First-principles data

When tetraarsenic triselenide (As4Se3) [R-3m, #166] is calculated with r2SCAN+D4, the energy of formation is -0.06 eV per atom.
When SrPt2Al9 [P6/mmm, #191] is calculated with PBEsol, the elastic constant C33 is 122.0 GPa, the elastic constant C44 is 45.86 GPa, the Poisson's ratio (Hill average) is 0.295, the longitudinal speed of sound in a polycrystal is 5.199 km/s, the transverse speed of sound in a polycrystal is 2.804 km/s and the elastic Debye temperature is 349.0 K.
When MgZn4S4Se [R3m, #160] is calculated with r2SCAN+D3(BJ), the hole mass (harmonic mean over directions) is 0.459 m_e.
We ran DD-RSH-CAM on ScInAl2O6 [P-3m1] (at 12 GPa) and found that its computed smallest direct gap is 6.747 eV.
We ran PBEsol on Y3CuZn2Al3 [P-62m] and found that its bulk modulus is 84 GPa.
We ran LDA on GaAl4N5 [I4/m, #87] (under 16 GPa pressure) and found that its computed band gap is 3.71 eV.
When Cu5In [C2/m, #12] (biaxial ε∥ = +1.5%, (001) plane) is calculated with r2SCAN, the lowest optical phonon at the zone centre (negative if imaginary) is 78.55 cm⁻¹.
When lithium niobite (LiNbO2) is calculated with PBEsol, the energy of formation is -2.51 eV per atom.
When BaSr3Zn4In4 [Pm, #6] is calculated with PET-OMat-S (machine-learned potential), the energy of formation is -0.36 eV per atom.
We ran HSE06 on V2Re [P-3m1, #164] and found that its computed band gap is 0.00 eV.
We ran PBEsol on NbV2C2 [R-3m, #166] and found that its volume is 10.9 Å³ per atom.
We ran r2SCAN on BaSrCrTaO6 [F-43m] (remark: not the ground state) and found that its computed band gap is 2.06 eV.
We ran r2SCAN on aluminium niobate (AlNbO4) [Pnc2, #30] (remark: doubtful) and found that its mean electron mass is 3.25 electron masses.
When Ba4N2FI [R-3m] (on the lattice of Ba4N2FBr) is calculated with r2SCAN (remark: doubtful), the mean electronic relative permittivity is 5.340 and the long-wavelength refractive index (mean over directions) is 2.311.
We ran r2SCAN on BaMnNiSbAs [C222_1, #20] and found that its Poisson's ratio (Hill average) is 0.311, its longitudinal speed of sound in a polycrystal is 3.468 km/s, its transverse speed of sound in a polycrystal is 1.816 km/s and its elastic Debye temperature is 210.8 K.
When MgPb3S3Se [R3m, #160] is calculated with r2SCAN, the hole mass (harmonic mean over directions) is 0.214 m_e.
When Cd4Zn4S7Se [P3m1, #156] is calculated with PBEsol, the volume is 22.2 Å³ per atom.
We ran r2SCAN+D3(BJ) on TaMo3Se7Te [P3m1] (at 4.5 GPa) and found that its change in volume is -7.340 %.
When HfSn2GeO8 [Cmm2, #35] is calculated with PET-OMAD-S (machine-learned potential) (remark: without LO-TO splitting), the top optical phonon is 765 cm⁻¹.
We ran GFN1-xTB (tight binding) on 2H graphite (carbon) and found that its volume is 8.5 Å³ per atom. When C (P63/mmc) is measured, the volume is 8.82 Å³/atom (diffraction).
We ran r2SCAN on zhangpeishanite (BaFCl) and found that its lattice constant a is 4.405 Å, its lattice constant c is 7.239 Å, its density is 4.534 g/cm³, its mean distance to the nearest neighbour is 2.843 Å, its shortest distance from Cl to its first shell of neighbours is 3.226 Å and its longest distance from Cl to its first shell of neighbours is 3.360 Å. In the lab, it shows a = 4.391 Å (PbFCl type) and a density of 4.51 g/cm³ (tetragonal, 291 K).
We ran PBEsol+D3 on CsLiTe [P-6m2] and found that its mean electron mass is 0.27 electron masses.
When LaFeSi3 [I4mm, #107] is calculated with PBEsol, the lowest optical phonon at the zone centre (negative if imaginary) is 150.7 cm⁻¹.
When ScAgCuIn [F-43m] is calculated with r2SCAN, the lattice constant a is 6.566 Å, the density is 7.771 g/cm³ and the mean distance to the nearest neighbour is 2.843 Å.